Computed values

wolframite-type MoMnO4 (P2/c, No. 13) was studied in B3LYP, where its Mn spin moment equals 4.13 μ_B.
In the lab, Bi2MnTe4 (R-3m) shows an ordered moment of 4.04 μB (for Mn, 10 K, neutron powder diffraction). Bi2MnTe4 (bismuth manganese telluride) (R-3m, No. 166) was studied in r2SCANh, where its Mn spin moment equals 4.58 μ_B.
La4Cu6MnS10 (lanthanum copper manganese sulfide) (P-1, No. 2) was studied in r2SCAN+D3 (remark: D3 may have made this false), where its Mn spin moment equals 4.32 μ_B.
Experimentally, MnSi (P213) has an ordered moment of 0.4 μB (cubic B20, for Mn, 0 K). Within PBE0, B20 MnSi is found to have a Mn spin moment of 3.38 μ_B.
Within r2SCAN, mullite-type Mn2BiO5 is found to have a Mn spin moment of 3.18 μ_B.
In experiments on MnNiSb (F-43m), the ordered moment is 3.85 μB (for Mn, XMCD sum rules) and the ordered moment is 0.19 μB (for Ni, 15 K, polarized neutron scattering). Within r2SCAN0, half-Heusler MnNiSb (F-43m) is found to have a Mn spin moment of 4.25 μ_B and a Ni spin moment of 0.04 μ_B.
columbite Nb2MnO6 was studied in r2SCAN0, where its Mn spin moment equals 4.28 μ_B.
Experiment gives SrMn2As2 (P-3m1) an ordered moment of 3.6 μB (trigonal CaAl2Si2-type, for Mn, neutron diffraction). SrMn2As2 (strontium manganese arsenide) (P-3m1, No. 164) was studied in RPBE, where its Mn spin moment equals 3.76 μ_B.
Experimentally, MnO (Fm-3m) has an ordered moment of 4.58 μB (for Mn). B1 MnO was studied in HSE06, where its Mn spin moment equals 4.25 μ_B.
Experiment gives MnNi (CuAu (L1_0) type, P4/mmm) an ordered moment of 4 μB (for Mn, 77 K, neutron diffraction). MnNi (P4/mmm) was studied in vdW-DF-cx, where its Mn spin moment equals 2.92 μ_B and its Ni spin moment equals 0.00 μ_B.
As measured, GaVMn2 (Fm-3m) has an ordered moment of 1.28 μB (for Mn, with roughly 8% anti-site disorder, at 6 K, by neutron diffraction) and an ordered moment of 0.7 μB (for V, with roughly 8% anti-site disorder, at 6 K, by neutron diffraction). Heusler GaVMn2 (Fm-3m, No. 225) was studied in r2SCAN+rVV10, where its Mn spin moment equals 3.33 μ_B and its V spin moment equals 1.96 μ_B.
Mn2ZnAs2 (manganese zinc arsenide) (P-3m1, No. 164) was studied in optB86b-vdW, where its Mn spin moment equals 3.15 μ_B.